Calculated properties

[GW (G₀W₀@PBEsol)] In2GaP3 in Imm2, -0.75% uniaxial strain along [100]: theoretical direct band gap = 1.659 eV
[Stillinger-Weber (force field)] Hg₂SeTe in P3m1: volume per atom = 31 Å³/atom
[DFT (PBE)] silicon carbide in Imm2, -1.5% equibiaxial strain in (001): volume per atom = 11 Å³/atom [measured: unstrained SiC (R3m): volume 10.33 Å³/atom (diffraction)]
[DFT (PBEsol)] VTiCN in P4/mmm, +2% uniaxial strain along [001] (remark: doubtful): E_strain = 6.126 meV per atom
[DFT (r2SCAN)] tin monoxide, 2D sheet: CBM depth below vacuum = 2.4 eV
[Stillinger-Weber (force field)] wurtzite mercury sulfide: isotropic shear modulus μ (Hill approximation) = 24.23 GPa, Young's modulus (Voigt–Reuss–Hill average) = 65.04 GPa, C11 = 102.7 GPa, C12 = 54.01 GPa, C13 = 49.01 GPa, C33 = 107.7 GPa
[DFT (r2SCAN)] MoRu2Ir2Al4 in P3m1: electronic density of states near the Fermi level (within about 0.2 eV) = 0.702 states/eV per atom
[DFT (PBE)] Eu₂SrPBi in P4/mmm, keeping the Ba₂SrPBi lattice (remark: doubtful): electronic density of states near the Fermi level (within about 0.2 eV) = 0.726 states/eV per atom, degree of spin polarisation around E_F = 91.27 %
[DFT (PBE)] Mg₂LaKO₄ in P4/mmm, +3% equibiaxial strain in (001): theoretical direct band gap = 1.238 eV
[PET-OMat-S (machine-learned potential)] Sn5SSe4 in R-3m: ΔH_f = -0.4 eV/atom
[DFT (PBE)] Pb3C2Ge in P3m1: volume per atom = 23 Å³/atom
[PET-OMAD-S (machine-learned potential)] In₃N₂As in I-4m2: volume per atom = 19 Å³/atom